CrSSe (space group P3m1, trigonal), biaxially strained by -4.5% in the (0001) plane
functional: rev-vdW-DF2
volume: 17.7 Å³ per atom

lanthanum rhodium germanide (LaRhGe3) (space group I4mm, tetragonal), biaxially strained by +2% in the (001) plane
functional: BLYP
density of states within about 0.2 eV of the Fermi level: 0.383 states/eV per atom

NiCl2 (space group Fm-3m)
functional: DFT-r2SCAN
net magnetic moment: 0.67 μB per atom

BiSbS3, atomically thin sheet, keeping the BiSbSe3 lattice
functional: DFT-PBEsol
remark: without LO-TO splitting
highest zone-center phonon frequency: 252 cm⁻¹

sodium gold phosphide (Na2AuP) (space group Cmcm, orthorhombic)
functional: HSE06@PBE
calculated smallest direct gap: 0.812 eV

cadmium cobalt bromide (CdCoBr4), atomically thin sheet, +2% in-plane biaxial strain
functional: DFT-HSE06
net magnetic moment: 0.50 μB per atom

KNbCl6 (potassium hexachloroniobate(V)) (space group I-4m2, tetragonal)
functional: PBE+D3(BJ)
remark: doubtful
hole mass (harmonic mean over directions): 1.615 m_e

hafnium cobalt platinum silicide (HfCoPtSi2) (space group I-4m2, tetragonal)
functional: SevenNet-0 (machine-learned potential)
lowest optical phonon at the zone centre (negative if imaginary): 80.21 cm⁻¹

intermetallic TaMnNiAl (space group F-43m, cubic)
functional: RPBE
formation energy: -0.31 eV per atom

cubic rubidium hexafluoromanganate(IV), biaxially strained by +1.6% in the (111) plane, cell otherwise fixed
functional: HSEsol
calculated band gap: 5.58 eV

ordered Ta0.25Nb0.75As0.5P0.5 (space group Pmm2, orthorhombic)
functional: DFT-PBEsol
formation energy: -0.88 eV per atom

Mn5Si3-type Y5Si3
functional: DFT-PBEsol
volume: 23.9 Å³ per atom

Ti2Si3C5 (space group P3m1, trigonal), -1% [0001] uniaxial strain
functional: DFT-PBEsol
remark: without LO-TO splitting
highest zone-center phonon frequency: 857 cm⁻¹

cubic rubidium lead iodide (space group Pm-3m, cubic)
functional: MS2
bulk modulus: 17 GPa

low cristobalite (silica), +2% [110] uniaxial strain
functional: DFT-PBE
volume: 15.7 Å³ per atom
experimental value: unstrained SiO2 (P41212): volume 14.40 Å³/atom (338 K, diffraction)

Pd6SiGe2 (space group P3, trigonal), biaxially strained by +2.4% in the (0001) plane, cell otherwise fixed
functional: DFT-PBE
remark: doubtful
energy relative to the unstrained cell: -1.286 meV/atom

VReS3Se (space group P3m1), on the lattice of MoReS3Se
functional: rSCAN
net magnetic moment: 0.24 μB per atom

SnPbPAs (space group R3m, rhombohedral)
functional: PBE+D3(BJ)
lowest optical phonon at the zone centre (negative if imaginary): 32.03 cm⁻¹

TiSiC2 (space group P3m1)
functional: GW (G0W0@PBE)
calculated band gap: 1.66 eV

ordered Ge0.875Si0.125 (space group C2/m, monoclinic)
functional: HSE06@PBE
calculated band gap: 0.75 eV

intermetallic MnCoNi2 (space group Pmmm, orthorhombic), -1.2% [100] uniaxial strain
functional: PET-OMat-S (machine-learned potential)
energy relative to the unstrained cell: 0.847 meV/atom
uniaxial stress, positive in tension: -2.067 GPa

ordered GdGa0.5Al0.5O3 (space group C2/m, monoclinic)
functional: DFT-PBEsol
formation energy: -2.94 eV per atom

α-zirconium (space group P63/mmc, hexagonal)
functional: PET-MAD-S 1.6 (machine-learned potential)
lowest optical phonon at the zone centre (negative if imaginary): 88.38 cm⁻¹

Pd4SiGe3 (space group Pm)
functional: DFT-r2SCAN
density of states within about 0.2 eV of the Fermi level: 0.239 states/eV per atom